Computed values

Task: estimate the hybrid DFT (HSE06) result for Na substituting for Sc in ScTe in P63/mmc (1 in 16).
Answer: DOS within ~0.4 eV of EF 0.431 states/eV per atom

Task: estimate the DFT (r2SCAN) result for cadmium on the aluminum site (next to 6 Al and 6 W) in AlW2Ti2C3 in P-6m2 (dopant: Cd, 12.5%).
Answer: lattice parameter along the a axis 3.056 Å, unit cell dimension c 23.72 Å, average distance from the impurity site to the 12 nearest atoms 2.995 Å and volume change per atom 0.600 %

Task: estimate the DFT-PBEsol result for the (110) surface plane of AlIrMnNb in F-43m (8.6 Å thick).
Answer: DOS within ~0.2 eV of EF 0.717 states/eV per atom, spin polarization around the Fermi energy -11.41 % and max. atomic spin moment ms 3.205 μB

Task: estimate the hybrid DFT (HSE06) result for copper germanide (Cu3Ge) in P6_3/mmc.
Answer: volume 12.8 Å³/atom

Q: What does PET-MAD-S 1.6 (machine-learned potential) give for a neutral Te-on-W antisite (site 1 of 2) in W2TiMoTe8 in Pmm2 (24-atom cell, from the pure elements) (remark: doubtful: it includes the strain energy of another functional's geometry)?
A: The formation energy E_f is 2.60 eV.

Task: estimate the DFT-PBEsol result for a neutral nickel-on-platinum antisite in Cu8AgNiPt2 in P2/m (24-atom simulation cell).
Answer: DOS within ~0.4 eV of EF 0.652 states/eV per atom

Task: estimate the hybrid DFT (HSE06) result for sulfur on the oxygen site (site 8 of 9) in Y2La4O9 in P1 (substituted fraction x = 1/18).
Answer: calculated largest gap near EF 5.061 eV and calculated E_LUMO − E_HOMO 5.061 eV

Task: estimate the DFT-PBEsol result for CoNd2BaO5 in Immm.
Answer: volume 14.0 Å³/atom
In experiments on it, the volume is 14.87 Å³/atom (diffraction).

Task: estimate the DFT-PBEsol result for AuSb in Pnma.
Answer: volume 21.8 Å³/atom

Task: estimate the rMS-RPBEl result for the (11-20) surface plane of Ti2NbSiC4 in P3m1 (4.9 Å thick).
Answer: workfunction 3.56 eV

Q: What does rVV10 give for a sheet of TaWSe4 in Pmma (1 layer)?
A: The cleaving energy is 0.48 J m-2.

Task: estimate the hybrid DFT (HSE06) result for the (11-20) surface of SrGeF6 in R-3m (7.1 Å film).
Answer: mean nearest-neighbour distance 1.901 Å, distance between the top and bottom atomic planes of the slab 6.179 Å and minimum interatomic distance 1.769 Å